Compound  Space group  Case  Method  Remark  Bulk modulus B [GPa]  observed
Hg2Zn3S2Te3  R3m  -  Stillinger-Weber (force field)  -  66  -
trigonal Al<sub>2</sub>Rh<sub>2</sub>Si  P-3m1  on the lattice of Co2Al2Si  GGA-PBEsol  -  333  -
cubic SnAu<sub>4</sub>Sr  F-43m  -  BEEF-vdW  -  68  -
trigonal TaZrScO<sub>6</sub>  P-31c  -  r2SCAN meta-GGA  -  179  -
cubic ordered RbMg<sub>0.5</sub>Zn<sub>0.5</sub>F<sub>3</sub>  Fm-3m  -  GGA-PBEsol  -  76  -
monoclinic ScSeF  C2/m  on the lattice of InSeF  r2SCAN+D3(BJ)  -  20  -
rhombohedral InPS<sub>2</sub>  R-3m  -  MACE-MPA-0 (machine-learned potential)  -  61  -
orthorhombic NiTaSi<sub>2</sub>  Cmcm  on the lattice of ZrNiSi2  GGA-PBEsol  -  135  -
orthorhombic Pt<sub>3</sub>Mo  Pmmn  -  HSE06 hybrid DFT  -  301  -
rhombohedral ordered AuAl<sub>0.5</sub>Ga<sub>0.5</sub>O<sub>2</sub>  R-3m  -  r2SCAN meta-GGA  -  187  -
cubic cobalt  Fm-3m  -  PET-OMat-S (machine-learned potential)  -  169  bulk modulus 182 GPa (300 K)
orthorhombic Ga<sub>5</sub>Ir<sub>2</sub>Ba  Immm  -  GGA-PBEsol  -  56  -
tetragonal Ga<sub>2</sub>NiRh<sub>2</sub>MnTi<sub>2</sub>  P-4m2  -  r2SCAN meta-GGA  -  206  -
orthorhombic GaFe<sub>8</sub>Ge<sub>2</sub>  Immm  -  PET-OMat-S (machine-learned potential)  doubtful: it relaxed to a cell whose proportions differ from the given one's by over 8%  119  -
hexagonal Nb<sub>2</sub>Ca<sub>4</sub>O<sub>9</sub>  P6<sub>3</sub>/m  -  SevenNet-l3i5 (machine-learned potential)  -  97  -
monoclinic ordered In<sub>0.75</sub>Ga<sub>0.25</sub>Te<sub>0.75</sub>Se<sub>0.25</sub>  Cm  -  PET-OMAD-S (machine-learned potential)  -  46  -
Ga3AlPSb3  R3m  -  PET-OMAD-S (machine-learned potential)  -  53  -
C10H7Sb3  P-1  -  rVV10  -  11  -
LiIrSe2  P-3m1  at 4 GPa  PET-OMat-S (machine-learned potential)  -  87  -
C6H8FNS2  P41  -  rVV10  -  15  -
orthorhombic Be<sub>2</sub>Hg<sub>3</sub>Se<sub>4</sub>Te  Imm2  -  PET-OMAD-S (machine-learned potential)  -  50  -
CaPbY4O8  F-43m  -  r2SCAN meta-GGA  -  119  -
tetragonal Pu<sub>5</sub>Si<sub>3</sub>  I4/mcm  -  GGA-PBEsol  -  69  -
orthorhombic Au<sub>2</sub>Ta  Immm  -  PET-OMat-S (machine-learned potential)  -  187  -
cubic Cu<sub>7</sub>Cr  Fm-3m  -  HSE06 hybrid DFT  -  116  -
hexagonal Ga<sub>4</sub>MgLa  P6/mmm  -  PET-OMAD-S (machine-learned potential)  -  62  -
rhombohedral InAuSTe  R3m  -  GGA-PBEsol  -  55  -
trigonal ordered Hg<sub>0.25</sub>Cd<sub>0.75</sub>S<sub>0.75</sub>Te<sub>0.25</sub>  P3m1  -  GGA-PBEsol  -  54  -
rhombohedral IrFeMoSi  R3m  -  PET-OMat-S (machine-learned potential)  -  218  -
tetragonal AlCu<sub>4</sub>Ti<sub>5</sub>  P4/mmm  on the lattice of Ti5Ru4Al  r2SCAN meta-GGA  -  135  -
trigonal RuSrTeO<sub>6</sub>  P312  -  r2SCAN meta-GGA  -  104  -
B7PAs2Sb4  R3m  -  PET-OMAD-S (machine-learned potential)  -  115  -